According to PW91, AlSc3N4 in Cmmm has a computed bandgap of 0.34 eV.
At the HSE06@PBE level, ferroelectric NbLiO3 (under uniaxial strain of -1% in the [11-20] direction) shows a computed lowest direct bandgap of 5.467 eV. Measurements on unstrained NbLiO3 (R3c) find a smallest direct gap of 3.9 eV (single crystal, 298 K, direct transition).
At the PBEsol level, Sn2Li2C3 in R3m shows a unit cell dimension a of 3.493 Å, a cell length c of 27.56 Å, a ρ of 4.915 g/cm³, a nearest-neighbor distance averaged over all atoms of 2.160 Å, a minimum first-shell coordination distance d_min of Sn of 2.118 Å and a longest Sn bond length in the first coordination shell of 2.213 Å.
According to mBJ, Cd5S3Se2 in R3m (at 2 GPa) has a CBM effective mass of 0.22 m_e.
At the PBEsol level, CaBa2B2O6 in C2/m ((001)-plane biaxial strain: -3%, cell clamped out of plane) shows a computed bandgap of 4.13 eV.
At the PBE level, PbLi2NAs in P4/mmm ((001)-plane biaxial strain: +1%) shows a lattice strain perpendicular to the (001) planes of -0.467 %.
At the rev-vdW-DF2 level, 2H-WS2 in P63/mmc shows a volume of 18.0 Å³ per atom. As measured, it has a volume of 17.68 Å³/atom (diffraction).
At the PBE level, ZrHfO4 in P-4m2 ((001)-plane biaxial strain: +2.4%) shows a computed lowest direct bandgap of 3.920 eV.
According to r2SCAN, ZrCaC4 in P-1 ((001)-plane biaxial strain: +3.6%) has a computed bandgap of 0.00 eV.
At the PBE level, MnPt in P4/mmm (+4.5% shear, axes [100] and [001]) shows a nearest-neighbor distance averaged over all atoms of 2.678 Å, a minimum first-shell coordination distance d_min of Mn of 2.678 Å and a longest Mn bond length in the first coordination shell of 2.796 Å.
According to GFN1-xTB (tight binding), Pb4SSe3 in Imma has a volume of 25.1 Å³ per atom.
At the PBEsol level, alpha-cristobalite SiO2 in P43212 (at 5 GPa) (remark: doubtful) shows a hole conductivity effective mass (directional harmonic mean) of 1.855 m_e.
At the PBEsol level, C5Si7 in P3m1 (at 1.5 GPa) shows a volume of 11.6 Å³ per atom.
According to PBEsol, Ti2WZrC4 in R-3m ((0001)-plane biaxial strain: +3%, cell clamped out of plane) has a nearest-neighbor distance averaged over all atoms of 2.228 Å, a minimum first-shell coordination distance d_min of Ti of 2.218 Å and a longest Ti bond length in the first coordination shell of 2.233 Å.
At the PET-MAD-S 1.6 (machine-learned potential) level, AlLu4LiSe8 in F-43m shows an incompressibility of 55 GPa.
At the rSCAN level, NbVO4 in Cmmm shows a density of states within about 0.2 eV of the Fermi energy of 0.413 states/eV per atom, a spin polarization around the Fermi energy of 82.73 % and a largest on-site spin moment of 1.625 μB.
At the HSE06@PBE level, Ag2BaS2 in P-3m1 ((10-10)-plane biaxial strain: -1.5%) shows a computed bandgap of 1.99 eV.
According to LDA, Li3N in P6/mmm has a lowest zone-center optical phonon frequency (negative if imaginary) of -75.06 cm⁻¹, a one-third of the trace of the high-frequency dielectric tensor of 5.774 and a zero-frequency electronic refractive index (directional average) of 2.403. Experimentally, it has a refractive index of 2.12 (at 589 nm).
At the PBEsol level, Mn4LiO8 in R-3m shows a volume of 10.5 Å³ per atom. Measurements on Mn4LiO8 (P213) find a volume of 10.42 Å³/atom (293 K, diffraction).
According to optB88-vdW, Zn2AsBr in R3m (+2.25% shear strain between [0001] and [1-100]) (remark: without LO-TO splitting) has a highest-frequency Γ mode without LO–TO splitting of 266 cm⁻¹.
At the revPBE level, ZnHgS2 in P3m1 (remark: without LO-TO splitting) shows a highest-frequency Γ mode without LO–TO splitting of 297 cm⁻¹.
According to PBEsol, LuI2 in Fm-3m has a density of states within about 0.2 eV of the Fermi energy of 0.769 states/eV per atom, an average electron speed at the Fermi level of 4.340 10⁵ m/s, a directionally averaged bare plasma frequency of 3.858 eV and a mean ρ_0 × λ over crystal directions of 17.03 10⁻¹⁶ Ω m².
According to PBE, W2CuLi2O8 in P-1 (under uniaxial strain of -3% in the [100] direction) has a volume of 11.0 Å³ per atom. When unstrained W2CuLi2O8 (P-1) is measured, the volume is 10.64 Å³/atom (diffraction).
At the PBE level, L12 TaRh3 in Pm-3m shows an incompressibility of 263 GPa.